Calculated properties

At the HSE06+D3 level, Hf2PtSe3Te3 (Cm) (+0.8% uniaxial strain along [100]) shows a calculated bandgap energy of 0.76 eV.

According to r2SCAN meta-GGA, SrLaBiZrO6 (R3) has a strong-absorption onset (α = 10 μm⁻¹) of 4.314 eV, a reflectance (589 nm) of 14.27 %, an index of refraction at 589 nm of 2.215, an absorption index k at 589 nm of 0.000, an index of refraction at 193 nm of 2.392 and an absorption index k at 193 nm of 1.668.

According to vdW-DF, Ni5Cu4Sn2Sb (P3m1) has a calculated bandgap energy of 0.00 eV.

According to r2SCAN meta-GGA, ZrTaNb (P3m1) (ε_biax = -3.6% in the (0001) plane) has an ε⊥ (normal to the (0001) plane) of 4.351 %.

At the MACE-MPA-0 (machine-learned potential) level, V7Cr6 (R-3m) (+4.5% biaxial strain in the (0001) plane, other dimensions held) shows a strain energy per atom of 57.09 meV atom⁻¹ and a mean biaxial stress (tension positive) of 13.95 GPa.

At the r2SCAN meta-GGA level, Zn2Mg3S4Se (R3m) shows a reciprocal of the direction-averaged inverse hole effective mass of 0.692 mₑ.

According to r2SCAN meta-GGA, Sn4GeSe5 (I4) has a V/N of 26.7 Å^3/atom.

At the TASK level, RbLiCuAs (P2_1/m) (+3% biaxial strain parallel to (001), zero out-of-plane strain) shows a calculated bandgap energy of 1.09 eV.

According to r2SCAN meta-GGA, Rb2CrCl2Br2 (I4/mmm) has a DOS near EF (about ±0.2 eV) of 0.147 states/eV per atom, a spin polarisation near the Fermi level of 100 % and a max. atomic spin moment ms of 3.818 Bohr magnetons.

According to r2SCAN meta-GGA, MgZn4S4Te (Imm2) has an enthalpy of formation of -0.96 eV/atom.

At the CHGNet 0.3.0 (machine-learned potential) level, Fe13Ge3 (Pm-3m) shows a V/N of 11.7 Å^3/atom.

According to HSE06+D3(BJ), Ag2SnCl6 (R-3) has an enthalpy of formation of -0.89 eV/atom.

According to HSE06 hybrid DFT, Ba2VInAl2S8 (P-42m) has a calculated bandgap energy of 2.72 eV.

Experiment gives YAl (Cmcm) a density of 3.921 g/cm³ (X-ray density) and a = 3.884, b = 11.522, c = 4.385 Å (on the paper's own axes). At the DFT (PBEsol) level, YAl (Cmcm) shows a ρ of 4.042 g/cm3, a ⟨dNN⟩ of 2.885 Å, an a-axis lattice constant of 3.717 Å, a unit-cell edge length b of 11.57 Å, a c-axis lattice parameter of 4.426 Å and an average Al-site bond length (9 nearest neighbors) of 3.024 Å.

At the SevenNet-l3i5+D3(BJ) (machine-learned potential) level, Rb5RhSeO2 (P4/mmm) (remark: without LO-TO splitting) shows a top zone-centre optical mode of 624 cm^-1.

According to DFT (PBEsol), CaCu3PdZn2 (Fmm2) (+1.6% biaxial strain in the (001) plane) has a V/N of 15.1 Å^3/atom.

At the MACE-MPA-0 (machine-learned potential) level, beta-quartz SiO2 (-2.4% uniaxial deformation along [0001]) shows a strain energy per atom of 2.529 meV atom⁻¹ and a longitudinal stress in uniaxial tension (+) or compression (−) of -2.313 GPa.

According to MACE-MPA-0 (machine-learned potential), Ag2Fe2TiSe6 (P-31m) (remark: doubtful: it relaxed to a cell whose proportions differ from the given one's by over 8%) has a V/N of 20.9 Å^3/atom.

According to PET-OMat-S (machine-learned potential), BaBe2CdB2O6F2 (P-3) has a Voigt–Reuss–Hill shear modulus of 50.29 GPa, a Hill-averaged Young's modulus of 125.4 GPa, an elastic modulus C11 of 246.5 GPa, an elastic modulus C12 of 77.86 GPa, an elastic modulus C13 of 41.51 GPa and an elastic modulus C33 of 72.97 GPa.

According to HSE06 hybrid DFT, ScZrP2 (R-3m) (remark: doubtful: it includes the strain energy of another functional's geometry) has an enthalpy of formation of -1.62 eV/atom.

According to r²SCAN+rVV10, Cs3NaNb4O12 (Im-3m) has a calculated min. direct gap of 1.795 eV.

According to WC, Co7Cu (Fm-3m) (lattice parameters set to Pd7Cu values) has a DOS near EF (about ±0.2 eV) of 1.588 states/eV per atom, a spin polarisation near the Fermi level of -77.07 % and a max. atomic spin moment ms of 1.875 Bohr magnetons.

According to MACE-MPA-0 (machine-learned potential), Al4BN4As (R3m) has an enthalpy of formation of -0.83 eV/atom.

At the HSE06 hybrid DFT level, Hf3NbO8 (Cmmm) shows a DOS near EF (about ±0.4 eV) of 0.254 states/eV per atom.